DFT results

Compound	Space group	Case	observed	Theory	Result
Ba$_{2}$O$_{6}$PbZr	P4/mmm	-	-	PBEsol	a-axis lattice constant 4.232 Å; c 8.420 Å; D$_{calc}$ 7.368 g/cm^3; nearest-neighbor distance averaged over all atoms 2.270 Å; average nearest-neighbor distance around Zr (CN = 6) 2.096 Å
Mo$_{2}$Ta$_{2}$W	I4mm	substitutional Pb on the Ta site (PbTa) (next to 4 Mo and 4 W), with 25% lead	-	PBEsol	a-axis lattice constant 3.197 Å; c 16.35 Å; average distance from the impurity site to the 8 nearest atoms 2.873 Å; change in average atomic volume 3.144 %
AgAl$_{6}$	C2/m	-	-	PBEsol	a-axis lattice constant 9.199 Å; b 4.040 Å; c 6.236 Å
Cl$_{3}$Sc	R-3	substitutional S on the Cl site (SCl), doped at 1 in 24, biaxially strained by +1.5% in the (0001) plane	-	PBE+D3(BJ)	a-axis lattice constant 6.447 Å; c 17.58 Å; average distance from the impurity site to the 2 nearest atoms 2.555 Å; change in average atomic volume -0.239 %
Si$_{4}$TiV	F222	-	-	PBEsol	a-axis lattice constant 4.652 Å; b 8.038 Å; c 8.397 Å; D$_{calc}$ 4.467 g/cm^3; nearest-neighbor distance averaged over all atoms 2.483 Å; average nearest-neighbor distance around V (CN = 10) 2.611 Å
AsBiNi$_{2}$	P-6m2	substitutional In on the Bi site (InBi), 1/8 substitution	-	PBEsol	a-axis lattice constant 3.788 Å; c 5.228 Å; average distance from the impurity site to the 6 nearest atoms 2.584 Å; change in average atomic volume -0.994 %
ordered In$_{0.25}$Ga$_{0.75}$As	R3m	substitutional Fe on the Ga site (FeGa) (site 2 of 3), 1/12 substitution	-	PBE	a-axis lattice constant 4.130 Å; average distance from the impurity site to the 4 nearest atoms 2.426 Å; change in average atomic volume -0.700 %
O$_{4}$SiZn$_{2}$ phase II	-	substitutional Cu on the Zn site (CuZn), 1/8 substitution	-	PBE	a-axis lattice constant 7.146 Å; c 6.476 Å; average distance from the impurity site to the 4 nearest atoms 1.981 Å; change in average atomic volume -0.062 %
MoS$_{3}$TeTi	P3m1	substitutional Sb on the S site (SbS) (site 1 of 3), with 16.7% antimony	-	PBE+D3(BJ)	a-axis lattice constant 3.261 Å; c 12.92 Å; average distance from the impurity site to the 3 nearest atoms 2.860 Å; change in average atomic volume 3.182 %
Sb$_{2}$Se$_{3}$	Pnma	-	a = 11.775, b = 3.975, c = 11.626 Å (orthorhombic, 300 K, Pnma setting, powder XRD, on the paper's own axes)	PBE+D3(BJ)	a-axis lattice constant 11.67 Å; b 3.987 Å; c 11.33 Å
ordered WSe$_{0.5}$Te$_{1.5}$	P3m1	substitutional Cl on the Te site (ClTe) (site 2 of 3), with 8.33% chlorine	-	rev-vdW-DF2	a-axis lattice constant 3.444 Å; c 13.89 Å; average distance from the impurity site to the 3 nearest atoms 2.499 Å; change in average atomic volume -1.563 %
SnSi4C5	P3m1	-	-	PBEsol	a-axis lattice constant 3.176 Å; c 13.06 Å
NiSi$_{2}$	-	(111) slab, around 9 Å in thickness	-	PBEsol	a-axis lattice constant 3.812 Å; nearest-neighbor distance averaged over all atoms 2.306 Å; geometric thickness (center to center of the outermost atoms) 7.538 Å
GeSi5N8	Pm	C substituting for N (site 6 of 8), 1 in 16	-	PBEsol	a-axis lattice constant 7.714 Å; b 2.957 Å; c 7.742 Å; average distance from the impurity site to the 3 nearest atoms 1.807 Å; change in average atomic volume 1.295 %
LaSbTe	Cmme	Nb substituting for Sb, under +0.8% of biaxial strain in the (110) plane (on the ordered crystal's own axes), 1 in 8	-	PBE	a-axis lattice constant 6.211 Å; b 6.306 Å; c 9.719 Å; average distance from the impurity site to the 8 nearest atoms 3.219 Å; change in average atomic volume -0.505 %
AsMoSi	P4/nmm	substitutional Ge on the Si site (GeSi), 1/8 substitution	-	r2SCAN	a-axis lattice constant 3.472 Å; c 7.712 Å; average distance from the impurity site to the 8 nearest atoms 2.572 Å; change in average atomic volume 0.661 %
Al$_{2}$NP	R3m	-	-	PBE+D3(BJ)	a-axis lattice constant 3.444 Å; c 17.36 Å
InTe	I4/mcm	-	a = 8.444, c = 7.136 Å, density = 6.29 g/cm³ (tetragonal)	PBEsol	a-axis lattice constant 8.292 Å; c 7.031 Å; D$_{calc}$ 6.661 g/cm^3; nearest-neighbor distance averaged over all atoms 2.991 Å; minimum atomic pair distance r$_{min}$ 2.823 Å
Ag$_{2}$AuSn	P3m1	substitutional Cd on the Ag site (CdAg) (next to 9 Ag and 3 Sn), with 5.56% cadmium	-	PBEsol	a-axis lattice constant 3.033 Å; c 9.510 Å; average distance from the impurity site to the 12 nearest atoms 3.040 Å; change in average atomic volume 0.704 %
L21 Cu$_{2}$InSc	-	substitutional Pb on the In site (PbIn), 1/8 substitution	-	r2SCAN	a-axis lattice constant 6.385 Å; average distance from the impurity site to the 8 nearest atoms 2.831 Å; change in average atomic volume 0.784 %
B1 PbSe	-	substitutional Ag on the Pb site (AgPb), with 6.25% silver	-	PBE	a-axis lattice constant 6.173 Å; average distance from the impurity site to the 6 nearest atoms 3.000 Å; change in average atomic volume -2.142 %
ordered Zr$_{0.25}$Ti$_{0.75}$Si$_{2}$	C222	-	-	PBEsol	a-axis lattice constant 8.302 Å; b 8.634 Å; c 4.841 Å
ordered Ge$_{1.5}$Si$_{1.5}$N$_{4}$	Pm	substitutional Ga on the Ge site (GaGe) (site 3 of 3), 1/6 substitution	-	PBEsol	a-axis lattice constant 7.838 Å; b 2.994 Å; c 7.871 Å; average distance from the impurity site to the 4 nearest atoms 1.876 Å; change in average atomic volume 0.838 %
CHfN$_{2}$Ti$_{2}$	P3m1	at a (0001) biaxial strain of +1%	-	PBE	a-axis lattice constant 3.147 Å; c 7.509 Å